First-principles data

HSE06 predicts that super-Cmcm indium(III) antimonide (-1.2% uniaxial strain along [100]) has a density of electronic states g(E) within roughly 0.4 eV on either side of the Fermi level of 0.298 states/eV per atom.
r2SCAN predicts that Cd3HgSb4As4 (space group R3m, no. 160) has a density of electronic states g(E) within roughly 0.4 eV on either side of the Fermi level of 0.371 states/eV per atom.
LAK gives HfTiTa2Ge2 (space group I4mm) a density of electronic states g(E) within roughly 0.4 eV on either side of the Fermi level of 0.461 states/eV per atom.
PBEsol gives AuPbBi (space group F-43m) (remark: doubtful) a density of electronic states g(E) within roughly 0.4 eV on either side of the Fermi level of 0.374 states/eV per atom.
vdW-DF3-opt2 gives WAlO4 (space group Cmmm, no. 65) (remark: doubtful) a density of electronic states g(E) within roughly 0.4 eV on either side of the Fermi level of 0.183 states/eV per atom.
HSE06 predicts that AuNa2Ag (space group I-4m2, no. 119) has a density of electronic states g(E) within roughly 0.4 eV on either side of the Fermi level of 0.250 states/eV per atom and a highest zone-center phonon frequency of the computed cell of 201.9 1/cm.
r2SCAN+SOC gives Ba2Ca2GaSn (space group P-1) a density of electronic states g(E) within roughly 0.4 eV on either side of the Fermi level of 0.717 states/eV per atom.
PBEsol+D3(BJ) predicts that LaAgZnGa2 (space group F222) has a density of electronic states g(E) within roughly 0.4 eV on either side of the Fermi level of 0.422 states/eV per atom.
HSE06 predicts that Mg2NbPb (space group C2/m) has a density of electronic states g(E) within roughly 0.4 eV on either side of the Fermi level of 0.427 states/eV per atom.
PBEsol predicts that TaNb3Cr8 (space group P-4m2, no. 115) has a density of electronic states g(E) within roughly 0.4 eV on either side of the Fermi level of 1.110 states/eV per atom, an arithmetic mean of the Voigt and Reuss shear moduli of 71.42 GPa, an isotropic Young's modulus in the Voigt–Reuss–Hill (VRH) scheme of 195.7 GPa, a highest zone-center phonon frequency of the computed cell of 417.6 1/cm, an alloy formation enthalpy from the Fd-3m parent compounds TaCr2 and NbCr2 of -0.232 meV/atom and a VRH Poisson's ratio of 0.370.
PBEsol predicts that Sr2Ag6AlGa3 (space group P-6m2, no. 187) (remark: doubtful) has a density of electronic states g(E) within roughly 0.4 eV on either side of the Fermi level of 0.432 states/eV per atom.
PBEsol gives LuWO4 (space group P2/c, no. 13) (+1.6% biaxial strain in the (010) plane) a density of electronic states g(E) within roughly 0.4 eV on either side of the Fermi level of 0.469 states/eV per atom, an energy relative to the unstrained structure of 5.104 meV/atom and an average in-plane normal stress (+ tensile, − compressive) of 4.326 GPa.
vdW-DF-cx predicts that Y6Zn3AlGa2 (space group Immm, no. 71) (+1.2% uniaxial strain along [001]) has a density of electronic states g(E) within roughly 0.4 eV on either side of the Fermi level of 0.646 states/eV per atom.
optB86b-vdW predicts that Ti2AlC (space group R3m, no. 160) has a density of electronic states g(E) within roughly 0.4 eV on either side of the Fermi level of 0.443 states/eV per atom.
mBEEF predicts that L12 PtFe3 (space group Pm-3m) has a density of electronic states g(E) within roughly 0.4 eV on either side of the Fermi level of 0.901 states/eV per atom, a spin polarization near the Fermi level of -71.94 % and a largest local magnetic moment (spin contribution) of 3.021 μ_B. As measured, PtFe3 (Pm-3m) has an ordered moment of 2.7 μB (for Fe).
PBEsol predicts that Ba2Ca2Ag3AuBi4 (space group Cm, no. 8) has a density of electronic states g(E) within roughly 0.4 eV on either side of the Fermi level of 0.129 states/eV per atom and an alloy formation enthalpy from the P-3m1 parent compounds BaCaAu2Bi2 and BaCaAg2Bi2 of -3.245 meV/atom.
PBEsol gives Cu5PdSn2 (space group I4/mmm, no. 139) a density of electronic states g(E) within roughly 0.4 eV on either side of the Fermi level of 0.329 states/eV per atom, a highest zone-center phonon frequency of the computed cell of 228.5 1/cm and an alloy formation enthalpy from the Pm-3m parent compounds Pd3Sn and Cu3Sn of -13.94 meV/atom.
r2SCAN gives MoRuCoSi3 (space group Pmm2, no. 25) a density of electronic states g(E) within roughly 0.4 eV on either side of the Fermi level of 0.430 states/eV per atom.
optB88-vdW gives orthorhombic B19 nickel titanium a density of electronic states g(E) within roughly 0.4 eV on either side of the Fermi level of 1.155 states/eV per atom.
r2SCAN predicts that YTa3Al8 (space group R3m, no. 160) (on the lattice of YZr3Al8) has a density of electronic states g(E) within roughly 0.4 eV on either side of the Fermi level of 0.481 states/eV per atom.
PBEsol predicts that Y3LuAg2O4 (space group Amm2) has a density of electronic states g(E) within roughly 0.4 eV on either side of the Fermi level of 0.200 states/eV per atom, an arithmetic mean of the Voigt and Reuss shear moduli of 36.67 GPa, an isotropic Young's modulus in the Voigt–Reuss–Hill (VRH) scheme of 96.28 GPa, a highest zone-center phonon frequency of the computed cell of 598.5 1/cm, an alloy formation enthalpy from the I4/mmm parent compounds Y2AgO2 and Lu2AgO2 of 1.702 meV/atom and a VRH Poisson's ratio of 0.313.
MS1 predicts that TiIr3 (space group R-3m, no. 166) has a density of electronic states g(E) within roughly 0.4 eV on either side of the Fermi level of 0.704 states/eV per atom.
AM05 gives La5YAu4Li2 (space group I4mm, no. 107) a density of electronic states g(E) within roughly 0.4 eV on either side of the Fermi level of 1.042 states/eV per atom.
HSE06 gives Au4MnCu (space group P2/m, no. 10) a density of electronic states g(E) within roughly 0.4 eV on either side of the Fermi level of 0.250 states/eV per atom, a spin polarization near the Fermi level of -10.27 % and a largest local magnetic moment (spin contribution) of 4.522 μ_B.